O$_2$Pr$_2$S (P$\bar{3}$m1, no. 164), +1.5% (11$\bar{2}$0) biaxial strain; PBEsol; strain normal to the (11-20) plane: -1.117 %
AsBiO$_2$Sr$_2$Te$_3$ (Cm, no. 8); r²SCAN; formation energy: -1.49 eV per atom
ordered NaIn$_{0.5}$Ga$_{0.5}$Te$_2$ (Amm2, no. 38); LDA; computed band gap: 0.20 eV
AlAs$_3$BIn (Pm, no. 6), Pm chemical order, 67% hetero-pairs; PET-MAD-S 1.6 (machine-learned potential); volume: 21.2 Å³ per atom
ScFeO3 (R-3c); LDA; density of states within about 0.2 eV of the Fermi level: 0.554 states/eV per atom; spin polarisation near the Fermi level: -98.05 %; largest spin moment on one atom: 0.867 μB; vs measured: ScFeO3 (R3c): ordered moment 3.71 μB (for Fe, roughly, at 5 K)
Co$_4$MoPt (F$\bar{4}$3m, no. 216), +1% (001) biaxial strain; r²SCAN (remark: doubtful); magnetic moment: 1.05 μB per atom
Al$_2$Cd$_3$Sr (P6/mmm, no. 191); PBEsol+D3(BJ); volume: 21.8 Å³ per atom
O$_5$PRbTi (Pna2$_1$, no. 33), 10 GPa; PBEsol; lowest optical phonon at the zone centre (negative if imaginary): 38.73 cm⁻¹; mean electronic relative permittivity: 3.869; long-wavelength refractive index (mean over directions): 1.967; vs measured: O5PRbTi (Pna21) at ambient pressure: refractive index 1.811 (single crystal, at 577 nm, middle principal value, 298 K)
NbFeGa5 (P4/mmm); r²SCAN; formation energy: -0.14 eV per atom
PdAuAg2Sn6 (P2); r²SCAN; lattice constant a: 5.960 Å; lattice constant b: 6.527 Å; lattice constant c: 6.639 Å; density: 8.719 g/cm³; mean distance to the nearest neighbour: 2.776 Å; β of the conventional cell: 114.8 °
Mn3Pt4Ni (Cmmm), +3.6% uniaxial strain along [100]; MACE-MPA-0 (machine-learned potential); energy relative to the unstrained cell: 5.434 meV/atom; uniaxial stress, positive in tension: 3.311 GPa
IrNi$_8$Ta$_2$ (C2/m, no. 12), -0.75% (001) biaxial strain; PBEsol; computed band gap: 0.00 eV
CaGeN$_4$SiZn (I$\bar{4}$, no. 82), -1% (001) biaxial strain; HSE06; computed smallest direct gap: 4.035 eV; energy relative to the unstrained cell: 1.013 meV/atom; mean in-plane stress, positive in tension: -1.353 GPa
Sr4Sn3Si (Pmm2), +3% uniaxial strain along [001]; TM; density of states within about 0.2 eV of the Fermi level: 0.476 states/eV per atom
cubic AgBiCl$_6$Cs$_2$, -0.75% (001) biaxial strain; SCAN+rVV10; electron effective mass: 0.37 electron masses
TiTe5 (Cmmm); PBEsol; density: 6.723 g/cm³; mean distance to the nearest neighbour: 2.893 Å; lattice constant a: 3.889 Å; lattice constant b: 14.54 Å; lattice constant c: 5.993 Å; mean distance from the Ti site to its 6 nearest neighbours: 2.855 Å
Al$_3$Pt$_2$ (P$\bar{3}$m1, no. 164), uniaxial [0001] strain of +2.4%, laterally clamped; MEAM (force field) (remark: without LO-TO splitting); highest zone-center phonon: 403 cm⁻¹
Cu$_7$O$_4$Tl (C2/m, no. 12); r²SCAN; volume: 14.5 Å³ per atom
CeCuHf$_2$N$_4$ (Cmcm, no. 63); GAM; magnetic moment: 0.08 μB per atom
InPbPt$_{10}$ (Pmmm, no. 47); PBEsol; volume: 15.9 Å³ per atom
UPTe (I4/mmm); HSE03; computed band gap: 0.00 eV
Na$_2$Nb$_2$OSe$_3$ (P3m1, no. 156); MACE-MPA-0 (machine-learned potential); formation energy: -1.12 eV per atom
As$_5$B$_6$Sb (Pm, no. 6), -1% (100) biaxial strain; PBEsol; volume: 14.1 Å³ per atom
CoFe$_4$IrSi$_2$ (P$\bar{4}$m2, no. 115); PBEsol; bulk modulus: 249 GPa